{"formula": "ScPtAu", "sg": "I4mm", "xc": "TM", "average volume per atom [Å³ per atom]": 17}
{"formula": "TaNb2C2", "sg": "C2/m", "xc": "hybrid DFT (HSE06)", "average volume per atom [Å³ per atom]": 13}
{"formula": "Au3Sn", "sg": "No. 194", "xc": "DFT (PBEsol)", "average volume per atom [Å³ per atom]": 19}
{"formula": "In2Ga2AsSb3", "sg": "Pmm2", "case": "+1% biaxial strain in the (100) plane", "xc": "DFT (PBEsol)", "average volume per atom [Å³ per atom]": 30}
{"formula": "Li2InAlSeS3", "sg": "No. 1", "case": "under biaxial strain of +0.8% in the (001) plane", "xc": "BEEF-vdW", "average volume per atom [Å³ per atom]": 23}
{"formula": "TiNi3", "sg": "No. 69", "xc": "DFT (r2SCAN)", "average volume per atom [Å³ per atom]": 11, "lab value": "TiNi3 (P63/mmc): volume = 11.67 Å³/atom (diffraction)"}
{"formula": "rhombohedral Ca3SiO5", "sg": "No. 160", "case": "uniaxial strain ε = +0.5% along [0001]", "xc": "rigid-ion Morse (force field)", "average volume per atom [Å³ per atom]": 14, "lab value": "unstrained Ca3SiO5 (R3m): volume = 13.10 Å³/atom (diffraction)"}
{"formula": "NiB4", "sg": "R-3m", "case": "+2% biaxial strain in the (0001) plane", "xc": "DFT (LDA)", "average volume per atom [Å³ per atom]": 7}